{"compound": "rhombohedral Ba4ZrO6", "space_group": "R-3c", "method": "r2SCAN0, of the electrons alone, at long wavelengths", "birefringence Δn": 0.044, "refractive index n": 1.915}
{"compound": "orthorhombic Sc4SbTe3", "space_group": "Cmmm", "method": "r2SCAN+rVV10", "formation energy [eV atom⁻¹]": -1.27}
{"compound": "orthorhombic W2CoB2", "space_group": "Immm", "method": "Eliashberg theory (on r2SCAN's linear response, with PBEsol's spin-orbit correction)", "linear specific heat coefficient γ_el (r2SCAN, incl. any SOC correction) [mJ/(mol K²)]": 8.19, "anisotropic Eliashberg T_c (r2SCAN, with any spin-orbit correction) [K]": 0.3, "electron-phonon mass enhancement parameter λ at the r2SCAN level, after any spin-orbit coupling correction": 0.34, "r2SCAN-based isotropic Migdal–Eliashberg critical temperature corrected for spin-orbit interaction where applicable [K]": 0.1, "London magnetic penetration depth of the defect-free crystal (r2SCAN plus any SOC correction) [nm]": 55, "clean-limit coherence length (r2SCAN, with any SOC correction) [nm]": 2957}
{"compound": "ScCrCl6", "space_group": "P-31c", "method": "r2SCAN+U+rVV10", "remark": "the magnetic order is undecided", "largest atomic magnetic moment [Bohr magnetons]": 2.74, "μ_0M_s [T]": 0.00, "energy of the lowest non-ferromagnetic order relative to the ferromagnetic state [meV per magnetic atom]": 0.0}
{"compound": "alpha-dibismuth trimolybdenum dodecaoxide", "method": "DFT-HSE06", "magnetization M [μB/atom]": 0.00}
{"compound": "triclinic CaBr4", "space_group": "P-1", "method": "DFT-HSE06", "calculated smallest valence-to-conduction band separation at the same k-point [eV]": 3.02}
{"compound": "orthorhombic Sc12Ni5Sb", "space_group": "Immm", "method": "DFT-r2SCAN", "remark": "the magnetic order is undecided", "largest atomic magnetic moment [Bohr magnetons]": 0.28, "μ_0M_s [T]": 0.05, "absolute DOS spin polarization at E_F [%]": 11}
{"compound": "stannite Cu2CdSiTe4", "system": "temperature: 300, grain: 50", "method": "DFT-r2SCAN", "LTC in the direction of easiest heat flow at 300 K from the phonon Boltzmann equation at the r2SCAN level [W m-1 K-1]": 5.25, "r2SCAN-BTE orientationally averaged lattice thermal conductivity at 300 K in the isotopically pure limit [W m-1 K-1]": 4.95, "τ_4ph⁻¹/τ_tot⁻¹ for heat-carrying modes (r2SCAN-BTE, T = 300 K) [%]": 17.3, "mean free path above which phonons carry half of the heat at 300 K (Boltzmann transport, r²SCAN) [nm]": 104.8, "a-axis lattice thermal conductivity at 300 K (r2SCAN, phonon BTE) [W m-1 K-1]": 5.25, "lattice thermal conductivity along the b axis at 300 K (BTE, r2SCAN) [W m-1 K-1]": 5.25}
{"compound": "orthorhombic ZnInAlO4", "space_group": "Cmcm", "method": "r2SCAN with independent particles and HSE06's gap, at 589 nm", "optical birefringence at λ = 589 nm (provided ħω is below the direct bandgap)": 0.028, "index of refraction at λ = 589 nm (if hν is below the direct bandgap)": 1.87}
{"compound": "hexagonal TmIrSn", "space_group": "P-62m", "method": "DFT-r2SCAN", "crystal density [g/cm^3]": 13.01, "decomposition energy (negative if stable) [meV per atom]": -123, "total DOS at the Fermi energy [per eV per atom]": 0.59}
{"compound": "cubic Tm4NiAl(110) surface", "space_group": "F-43m", "system": "non-spin-polarized", "method": "DFT-r2SCAN", "surface energy γ [J/m^2]": 1.34}
{"compound": "tetragonal Al2BiAs", "space_group": "I-42d", "method": "HSE06+D3", "calculated smallest valence-to-conduction band separation at the same k-point [eV]": 1.49, "calculated E_g (with SOC) [eV]": 1.14, "crystal density [g/cm^3]": 5.42, "decomposition energy (negative if stable) [meV per atom]": 64}
{"compound": "MgHg3S4", "space_group": "P-43m", "method": "AMSET without the carriers' screening of phonons (r2SCAN's bands fitted to HSE06's, with spin-orbit coupling)", "AMSET hole drift mobility at T = 900 K [cm² V⁻¹ s⁻¹]": 3, "p-type PF_max (AMSET, 900 K) [μW/(cm K²)]": 14.7, "p-type Seebeck coefficient S (10¹⁹ cm⁻³, 900 K, AMSET) [μV K⁻¹]": 561, "dimensionless figure of merit at 900 K, optimized over hole concentration, for an assumed phonon thermal conductivity": 0.83, "hole mobility μ_h at 900 K along the second-highest-mobility axis (AMSET) [cm² V⁻¹ s⁻¹]": 3, "polar optical phonon scattering rate of holes in the pure crystal at 900 K [per ps]": 509.8}
{"compound": "trigonal YSc2S3", "space_group": "P-3m1", "method": "DFT-r2SCAN", "atomic volume [Å³/atom]": 18.8}
{"compound": "Cr2SiO4", "space_group": "Fddd", "method": "DFT-HSE06", "calculated smallest valence-to-conduction band separation at the same k-point [eV]": 4.16}
{"compound": "rhombohedral Mn3CoSi4", "space_group": "R3", "method": "DFT-r2SCAN", "crystal density [g/cm^3]": 6.07, "decomposition energy (negative if stable) [meV per atom]": 47, "cohesive energy of the solid [eV atom⁻¹]": 4.46, "total DOS at the Fermi energy [per eV per atom]": 0.37}
{"compound": "rhombohedral Zn2Fe3CrO8", "space_group": "R-3m", "method": "r2SCAN+U", "calculated smallest valence-to-conduction band separation at the same k-point [eV]": 1.98}
{"compound": "Cu2HgGeTeSe3", "space_group": "Cm", "method": "DFT-HSE06", "magnetization M [μB/atom]": 0.00}
{"compound": "monoclinic Sn6S5", "space_group": "C2/m", "method": "r2SCAN+rVV10", "crystal density [g/cm^3]": 5.40, "decomposition energy (negative if stable) [meV per atom]": 152, "cohesive energy of the solid [eV atom⁻¹]": 3.61, "total DOS at the Fermi energy [per eV per atom]": 0.22}
{"compound": "monoclinic Zn2HfO4", "space_group": "C2/m", "method": "Boltzmann equation in r2SCAN", "relative coherence contribution to the lattice thermal conductivity at 300 K (BTE, r2SCAN) [%]": 2.02, "r2SCAN Boltzmann-transport lattice thermal conductivity anisotropy (highest/lowest direction) at 300 K": 2.08, "lowest directional κ_L at 300 K (r2SCAN) [W m-1 K-1]": 8.00, "mean phonon Γ/ω at 300 K (r2SCAN BTE) [%]": 2.21, "directionally averaged lattice thermal conductivity κ_L at 300 K from the r2SCAN phonon BTE [W m-1 K-1]": 12.38}
{"compound": "rhombohedral Sr8PtN4", "space_group": "R-3m", "method": "r2SCAN+rVV10", "calculated band gap [eV]": 0.00}
{"compound": "Li2SnS3", "space_group": "Cc", "method": "DFT-HSE06", "calculated smallest valence-to-conduction band separation at the same k-point [eV]": 2.94, "observed": "Li2SnS3 (C2/c): band gap 2.38 eV"}
{"compound": "rhombohedral thallium bismuth sulfide (TlBiS2)", "space_group": "R-3m", "method": "DFT-r2SCAN", "magnetization M [μB/atom]": 0.00}
{"compound": "monoclinic Zr2O(AsO4)2", "space_group": "C2/m", "method": "DFT-r2SCAN", "r2SCAN-calculated ε_inf": 3.44}